DFT results

Task: estimate the hybrid DFT (HSE06) result for CoGa2 [P4/mmm].
Answer: electronic density of states near the Fermi level (within about 0.4 eV) 0.391 states/eV per atom and highest Gamma-point phonon wavenumber of the calculated cell 333.9 cm^-1

Task: estimate the DFT (PBEsol) result for intermetallic NiAl3 [P-1, #2].
Answer: electronic density of states near the Fermi level (within about 0.4 eV) 0.460 states/eV per atom

Task: estimate the DFT (r2SCAN) result for the potassium calcium zirconium sulfide K2CaZrS4 [P2/m, #10] (remark: without LO-TO splitting).
Answer: highest optical phonon frequency at Γ 309 cm^-1

Task: estimate the DFT (PBEsol) result for the titanium niobium silicide TiNbSi2 [Immm, #71].
Answer: Poisson's ratio (Hill) 0.309, polycrystalline longitudinal sound velocity 6.763 km s⁻¹, speed of sound (shear waves, polycrystal) 3.558 km s⁻¹ and Debye temperature (elastic) 481.9 K

Q: What does DFT (r2SCAN) give for In2BiSbSe4 [P2/m, #10]?
A: The ρ_calc is 6.516 g/cm³, the mean distance to the closest neighbouring atom is 2.987 Å, the a-axis lattice constant is 7.348 Å, the lattice constant b is 4.237 Å, the unit-cell parameter c is 7.577 Å and the ∠(a, c) of the conventional cell is 108.8 deg.

Q: What does r2SCAN+D4+SOC give for MgHg3S2SeTe [Cm]?
A: The excess enthalpy over a mechanical mixture of Cm Hg4S2SeTe and Cm Mg4S2SeTe is 16.11 meV atom⁻¹.

Q: What does MACE-MPA-0 (machine-learned potential) give for ZrVNi2Ge4 [P4mm]?
A: The cell volume per atom is 15.3 Å³/atom.

Q: What does PBEsol+DMFT give for intermetallic Ti2AgAl3 [Cmmm, #65]?
A: The long-time d-shell moment in the paramagnet (maximum over sites) is 0.188 μB, the maximum instantaneous local moment of a d shell is 1.665 μB and the quasiparticle mass renormalization is 1.192.

Q: What does HSE12s give for intermetallic MgIn3Sc4Ni2 [Amm2, #38]?
A: The cell volume per atom is 20.1 Å³/atom.

Task: estimate the SCAN+rVV10 result for MoPd3 [I4/mmm].
Answer: cell volume per atom 14.6 Å³/atom

Q: What does PET-OMat-S+D3(BJ) (machine-learned potential) give for In2Al2N3P [Cm, #8] (ε_[001] = +0.5%, uniaxial) (remark: without LO-TO splitting)?
A: The highest optical phonon frequency at Γ is 678 cm^-1.

Q: What does DFT (r2SCAN) give for the hafnium scandium titanium phosphide Hf3ScTi4P4 [I4mm, #107] (remark: without LO-TO splitting)?
A: The highest optical phonon frequency at Γ is 400 cm^-1.

Q: What does DFT-LDA give for SnZrCl6 [R-3]?
A: The cell volume per atom is 25.3 Å³/atom.

Q: What does DFT (PBEsol) give for intermetallic Y2NiZn [P4/mmm, #123]?
A: The elastic modulus C33 is 117.3 GPa, the elastic modulus C44 is 33.76 GPa, the orientationally averaged unscreened plasma frequency is 4.301 eV, the free-carrier plasma energy in the ab plane is 4.497 eV, the unscreened plasma frequency along c is 3.880 eV and the bulk resistivity × MFP, directional mean is 13.52 10⁻¹⁶ Ω m².

Q: What does LAK give for the cobalt zinc germanide Co2Zn2Ge [P-3m1, #164] (remark: doubtful: it includes the strain energy of another functional's geometry)?
A: The formation energy is 0.19 eV atom⁻¹.

In the lab, ZrGeO4 (I41/a) shows a = 4.866, c = 10.55 Å (X-ray diffraction).
Task: estimate the DFT (PBEsol) result for scheelite-type ZrGeO4.
Answer: a-axis lattice constant 4.869 Å, unit-cell parameter c 10.54 Å, ρ_calc 6.061 g/cm³, mean distance to the closest neighbouring atom 1.840 Å, d_min(Zr–first shell) 2.137 Å and longest Zr bond length in the first coordination shell 2.259 Å

Experimentally, AgAlSe2 (I-42d) at ambient pressure has a band gap of 2.7 eV (powder, diffuse reflectance).
Q: What does DFT (r2SCAN) give for chalcopyrite AgAlSe2 [I-42d, #122] (at 1.5 gigapascals)?
A: The calculated minimum direct band gap is 1.861 eV.

Task: estimate the PET-MAD-S 1.6 (machine-learned potential) result for the barium magnesium phosphide Ba2MgP2 [Cmc2_1, #36].
Answer: Hill-averaged shear modulus GH 24.63 GPa, VRH Young's modulus 61.09 GPa, Poisson's ratio (Hill) 0.240, polycrystalline longitudinal sound velocity 4.290 km s⁻¹, speed of sound (shear waves, polycrystal) 2.508 km s⁻¹ and Debye temperature (elastic) 264.7 K

Task: estimate the DFT (PBEsol) result for HfZr2 [P-6m2].
Answer: product of resistivity and electron mean free path in the ab plane 11.45 10⁻¹⁶ Ω m² and out-of-plane (c-axis) ρλ product 13.47 10⁻¹⁶ Ω m²

Q: What does hybrid DFT (HSE06) give for the indium gallium arsenide InGa5As6 [P31m, #157] (+3% [11-20] uniaxial strain, lateral dimensions fixed)?
A: The calculated minimum direct band gap is 0.716 eV, the E_strained − E_unstrained is 8.410 meV atom⁻¹ and the σ_uniaxial (tensile > 0) is 3.688 GPa.

Q: What does DFT-LDA give for In4Se3S [R3m] (+1% uniaxial strain along [11-20], other dimensions held)?
A: The calculated band gap Eg is 0.27 eV.

Task: estimate the PET-OMat-S (machine-learned potential) result for intermetallic NiInSn [Ima2, #46].
Answer: cell volume per atom 19.0 Å³/atom

Q: What does DFT (PBEsol) give for ZrTiCSe [R3m, #160]?
A: The cell volume per atom is 14.5 Å³/atom.

Task: estimate the PET-MAD-S 1.6 (machine-learned potential) result for MgHgS2 [P3m1].
Answer: cell volume per atom 24.4 Å³/atom

Q: What does SOGGA give for BSi2As [I-42d, #122] ((100) biaxial strain, ε = -0.5%)?
A: The calculated band gap Eg is 0.00 eV.

Task: estimate the PET-OMat-S+D3(BJ) (machine-learned potential) result for the indium gallium sulfide InGaS3 [Cmc2_1, #36] ((010) biaxial strain, ε = -1.5%).
Answer: cell volume per atom 21.8 Å³/atom

Q: What does DFT (PBEsol) give for RhPtCuAl [Pmmm]?
A: The electronic density of states near the Fermi level (within about 0.2 eV) is 0.408 states/eV per atom, the mean magnitude of the group velocity on the Fermi surface is 3.674 10⁵ m/s, the Hill-averaged shear modulus GH is 76.72 GPa, the VRH Young's modulus is 206.1 GPa, the Poisson's ratio (Hill) is 0.343 and the polycrystalline longitudinal sound velocity is 5.122 km s⁻¹.

Task: estimate the DFT (r2SCAN) result for the hafnium indium nitride HfIn3N4 [Pm-3m, #221].
Answer: bulk modulus B0 188 GPa

Task: estimate the rVV10 result for Hf4N4At3Br [Fmm2, #42].
Answer: bulk modulus B0 44 GPa

Task: estimate the GFN1-xTB (tight binding) result for In3PAs2 [Imm2] (remark: without LO-TO splitting).
Answer: highest optical phonon frequency at Γ 326 cm^-1

When MnAlGe (Cu2Sb type, P4/nmm) at ambient pressure is measured, the ordered moment is 1.7 μB (for Mn, M(I) site).
Task: estimate the hybrid DFT (HSE06) result for Cu2Sb-type MnAlGe (at 5 gigapascals).
Answer: electronic density of states near the Fermi level (within about 0.2 eV) 0.307 states/eV per atom, degree of spin polarisation around EF -36.32 % and largest local magnetic moment (spin contribution) 3.657 μB

Q: What does hybrid DFT (HSE06) give for Ti2SSe2Te [P3m1]?
A: The calculated band gap Eg is 0.00 eV.